DFT results

PBEsol run on La2PdCu3Al4 (space group P-4m2), Sn substituting for Al (site 1 of 3), 1 in 16 finished: density of electronic states g(E) within roughly 0.4 eV on either side of the Fermi level = 0.640 states/eV per atom
PBEsol run on TiTaNiAu (space group P4mm) finished: V/N = 15.1 Å³ per atom
PBEsol run on RhZn8 (space group I4/mmm) finished: formation enthalpy = -0.13 eV per atom
HSE06 run on CsVP2S7 (space group C2) finished: calculated largest gap near E_F = 2.360 eV, calculated electronic gap between occupied and empty levels = 2.360 eV, maximum local spin moment = 1.843 Bohr magnetons
r²SCAN run on BaLaNiRuO6 (space group I-4), Fe substituting for Ru, 1 in 4 finished: cell length a = 5.555 Å, cell length c = 7.971 Å, average of the 6 shortest interatomic distances from the doping site = 1.895 Å, ΔV_atom/V_atom = -1.561 %
r²SCAN run on LaSeO3F (space group P-1), (100) surface, 9.2 Å film finished: E_vac − E_CBM = 2.45 eV
r2SCAN+D4 run on Ba8CuGa2 (space group C2/m), barium-site potassium (next to 1 Cu and 3 Ga), 12.5% K finished: density of electronic states g(E) within roughly 0.4 eV on either side of the Fermi level = 0.976 states/eV per atom
PBEsol run on SrPtAs, (11-20) slab, about 11 Å thick (on the ordered crystal's own axes), with Na for the outermost Sr finished: calculated bandgap = 0.00 eV
TM run on Mg3Cd5Te8 (space group Pm), neutral Mg vacancy (site 3 of 3), 32-atom cell finished: calculated largest gap near E_F = 1.049 eV, calculated electronic gap between occupied and empty levels = 0.000 eV
PBEsol run on CaRu2P2 (space group I4/mmm), neutral carbon interstitial defect, 25-atom cell finished: density of electronic states g(E) within roughly 0.4 eV on either side of the Fermi level = 0.349 states/eV per atom
r²SCAN run on Ag2Cu3Al8 (space group Cmmm), neutral Ag-on-Cu antisite (14-fold site), 26-atom cell, from the pure elements finished: defect formation enthalpy ΔH_f = 0.82 eV
WC run on (0 0 1) La2Ni3Si2 surface (space group C2/m), 17.8 Å film finished: density of electronic states g(E) within roughly 0.2 eV on either side of the Fermi level = 0.729 states/eV per atom
PBEsol run on RaHfS3 (space group Amm2), neutral S interstitial, 30-atom cell finished: maximum atomic displacement in the host lattice = 0.488 Å
rev-vdW-DF2 run on CoRe2O8 (space group P-3m1) finished: magnetic moment = 0.27 μB per atom; vs measured: saturation moment per atom 0.1818 μB (powder, 2 K, VSM M-H curve to 9 T)
r2SCAN+D3(BJ) run on SbTe (space group P-3m1), antimony-site gallium (site 2 of 3), 5.56% Ga finished: cell length a = 4.271 Å, cell length c = 24.05 Å, average of the 6 shortest interatomic distances from the doping site = 2.935 Å, ΔV_atom/V_atom = -1.502 %
PET-OMAD-S+D3(BJ) (machine-learned potential) run on LiAgGa2S4 (space group I-4) finished: V/N = 19.6 Å³ per atom
LDA run on ilmenite CdSnO3 (space group R-3), cadmium-site indium, 1 in 8 finished: calculated largest gap near E_F = 0.788 eV, calculated electronic gap between occupied and empty levels = 0.000 eV; vs measured: undoped CdSnO3 (ilmenite, R-3): band gap 3.07 eV
SOGGA run on Pd6NiAl2 (space group Fmmm), (001) surface, 12.0 Å film finished: density of electronic states g(E) within roughly 0.2 eV on either side of the Fermi level = 0.683 states/eV per atom
HSE06 run on LiEuPSe4 (space group Ama2), phosphorus-site arsenic, 16.7% As finished: density of electronic states g(E) within roughly 0.4 eV on either side of the Fermi level = 0.003 states/eV per atom, total spin moment per cell = 42 Bohr magnetons, maximum local spin moment = 6.962 Bohr magnetons
HSE06 run on tetragonal SrWO4 finished: calculated largest gap near E_F = 6.072 eV, calculated electronic gap between occupied and empty levels = 6.072 eV
CAM-B3LYP run on Al2SSe2 (space group Imm2), neutral selenium-site vacancy, 45-atom cell finished: calculated largest gap near E_F = 4.906 eV, calculated electronic gap between occupied and empty levels = 4.906 eV
r²SCAN run on YScO3 (space group R3), scandium-site lead (site 2 of 2), 1 in 8 finished: substitution energy E_sub = 7.37 eV
HSE06 run on (11-20) CsBiSTe surface (space group R3m), 10.9 Å film finished: average distance from each atom to its closest neighbor = 2.891 Å, film thickness measured between the outermost atomic centers = 10.08 Å, shortest interatomic distance = 2.510 Å
M08-SO run on Cu2TlAlS4 (space group I-4) finished: calculated bandgap = 3.46 eV